Computed values

DFT-PBEsol predicts that KPbAs [P6₃/mmc, #194] has a volume per atom of 33.8 A^3/atom.
DFT-r2SCAN predicts that B2 CoAl [Pm-3m] (+1% uniaxial strain along [001]) has a DOS within ~0.2 eV of EF of 0.353 states/eV per atom, a Drude plasma energy ħω_p averaged over directions of 3.792 eV, a bare in-plane plasma frequency ωp,ab of 3.752 eV, an intraband plasma energy for polarisation parallel to the c axis of 3.871 eV, a direction-averaged ρλ of 19.56 10⁻¹⁶ Ω m² and an in-plane ρλ product of 20.48 10⁻¹⁶ Ω m².
MS2 predicts that beta-Cu₃Sb has a DOS within ~0.2 eV of EF of 0.316 states/eV per atom and an average Fermi velocity of 6.466 10⁵ m/s.
DFT-PBEsol gives wurtzite InN [P63mc] (at 10 GPa) a cell parameter a of 3.460 Å, a lattice constant c of 5.576 Å, a mass density of 7.402 g/cc, an average nearest-neighbour interatomic distance of 2.107 Å, a shortest bond length from In to its first coordination sphere of 2.107 Å and a distance from In to its farthest first-shell neighbor of 2.116 Å. In the lab, InN (hexagonal, P63mc) at ambient pressure shows a density of 6.88 g/cm³ (298 K). In the lab, InN (wurtzite, P63mc) at ambient pressure shows a = 3.538, c = 5.703 Å.
PET-OMat-S (machine-learned potential) gives NiAgCu2 [P4/mmm] a VRH shear modulus G of 47.22 GPa, a modulus of elasticity (Hill average) of 127.5 GPa, an elastic stiffness c11 of 177.2 GPa, an elastic stiffness c12 of 119.4 GPa, an elastic stiffness c13 of 129.0 GPa and an elastic stiffness c33 of 168.4 GPa.
HSE06@PBE gives GaAl₂Sb₃ [I4̄m2, #119] a theoretical smallest valence-to-conduction band gap at the same k-point of 1.312 eV.
PBE0@PBE predicts that CuAu-ordered GaP₀.₅As₀.₅ [P4̄m2, #115] (+2.25% biaxial strain in the (001) plane, other dimensions held) has a theoretical smallest valence-to-conduction band gap at the same k-point of 2.142 eV. When GaP0.5As0.5 (alloy, F-43m) is measured, the smallest direct gap is 2.04 eV (polycrystal, 1e+17 carriers per cm³, 300 K, electroreflectance).
PET-OMat-S (machine-learned potential) predicts that LiBeAs [P4/nmm, #129] has a volume per atom of 14.5 A^3/atom. Experiment gives it a volume of 14.57 Å³/atom (diffraction).
DFT (LDA) predicts that Os [P6₃/mmc, #194] has a lowest zone-center optical phonon frequency (negative if imaginary) of 170.7 1/cm.
DFT (LDA) gives MgLi₂O₂ [P3̄m1, #164] a formation energy of -2.52 eV atom⁻¹.
DFT-PBE gives Ga₂AlAs₃ [I4̄m2, #119] a hole effective mass (harmonic mean over directions) of 0.135 m0.
DFT-HSE06 gives ordered HgTe₀.₅S₀.₅ [P4̄m2, #115] a theoretical E_gap of 0.00 eV.